Computed values

PBEsol gives monoclinic CdMnSeTe (Cm, no. 8) a largest atomic spin magnetic moment of 3.945 μB. LDA predicts that Fe substituting for Co in HfMnCoNi (F-43m) (25% Fe) has a unit-cell parameter a of 5.889 Å, an avg. dopant–NN distance (8 neighbors) of 2.548 Å and a relative variation of the volume per atom of -0.050 %. PBEsol predicts that a neutral N vacancy (next to 1 Al and 3 Ga) in GaAl2N3 (P3m1) (24-atom cell, from the pure elements) has a ΔE<sub>f</sub> of 3.76 eV. LDA predicts that a 2D sheet of monoclinic Ga<sub>4</sub>Te<sub>2</sub>SeS (Cm, no. 8) (2-layer) (remark: doubtful) has a CBM depth below vacuum of 4.30 eV. rVV10 predicts that a 2D sheet of 2H-WTe<sub>2</sub> (1L) has an energy of cleavage of 0.46 J/m^2. MACE-MPA-0 (machine-learned potential) predicts that a bromine dopant on a sulfur site (5-fold site) in a sheet of ordered Sb<sub>2</sub>S<sub>1.5</sub>Te<sub>1.5</sub> (site fraction 1/6) has a substitution energy of -0.61 eV. PBE+U predicts that tetragonal Rb<sub>2</sub>NiO<sub>2</sub> (I4/mmm, no. 139) has a net spin moment of 0.40 μB/atom. PBEsol gives trigonal PdNi<sub>2</sub> (P-3m1, no. 164) a polycrystalline longitudinal sound velocity of 5.620 km s⁻¹, a polycrystalline transverse sound velocity of 2.901 km s⁻¹ and an elastic-constant Debye temperature T<sub>D</sub> of 422.1 K. PET-OMat-S (machine-learned potential) gives the (110) surface of zinc-blende AlP (F-43m) (17.4 Å film) a surface energy of 0.89 J/m^2. optB88-vdW predicts that monoclinic PtNiGeSi (P2<sub>1</sub>/m, no. 11) (remark: doubtful: it includes the strain energy of another functional's geometry) has an enthalpy of formation of -0.36 eV per atom. PBE predicts that hexagonal ordered Sn<sub>0.5</sub>Ge<sub>0.5</sub> (P6<sub>3</sub>mc, no. 186) has a volume of 30.0 Å^3/atom. LDA gives the (001) surface of GeSiN2O (P21) (14.4 Å film) an E<sub>vac</sub> − E<sub>VBM</sub> of 6.84 eV. r2SCAN predicts that YRh2Ge2 (I4/mmm) has a unit-cell parameter a of 4.109 Å and a lattice constant c of 10.30 Å. Experimentally, it has a = 4.103, c = 10.207 Å (diffraction). PBE predicts that the (110) tetragonal TiWNi<sub>2</sub> surface (P4/mmm, no. 123) (thickness t = 5.6 Å) has a net spin moment of 0.14 μB/atom. PBE gives the (11-20) surface of Pb3CdS4 (R-3m) (6.2 Å film) a CBM depth below vacuum of 4.28 eV. PBE gives the (11-20) trigonal Pb<sub>2</sub>SnS<sub>2</sub>Te surface (P3m1, no. 156) (thickness t = 6.5 Å) a computed VBM–CBM gap of 0.53 eV. PBE+D3(BJ) predicts that rhombohedral InSbTe<sub>3</sub> (R3m, no. 160) (remark: doubtful) has an average DOS within approximately ±0.2 eV of the Fermi level of 0.176 states/eV per atom. PBE gives a sulfur dopant on a nitrogen site (site 4 of 4) in monoclinic HfTi<sub>2</sub>N<sub>3</sub> (P2/m, no. 10) (site fraction 1/12) (remark: doubtful) a substitution energy of 2.61 eV. MACE-MPA-0 (machine-learned potential) predicts that Ba3B6SnGeO16 (P1) has an enthalpy of formation of -2.60 eV per atom. PBE gives the (111) surface of auricupride (Cu<sub>3</sub>Au) (thickness t = 8.8 Å) a surface energy of 1.06 J/m^2. r2SCAN gives Sb substituting for Ge in Si2CGe (P3m1) (1 in 9) an average DOS within approximately ±0.4 eV of the Fermi level of 0.192 states/eV per atom. PBE gives the (110) rock-salt PbTe surface (Fm-3m, no. 225) (thickness t = 4.6 Å) a surface energy of 0.17 J/m^2. PBEsol gives orthorhombic TiAl<sub>2</sub> (Cmmm, no. 65) a volume of 15.6 Å^3/atom. When TiAl2 (Cmmm) is measured, the volume is 16.09 Å³/atom (diffraction). PBEsol predicts that LaYCo2O6 (R32) (remark: doubtful: it includes the strain energy of another functional's geometry) has a mixing energy relative to LaCoO<sub>3</sub> and YCoO<sub>3</sub> in the R-3c structure of 14.64 meV atom⁻¹.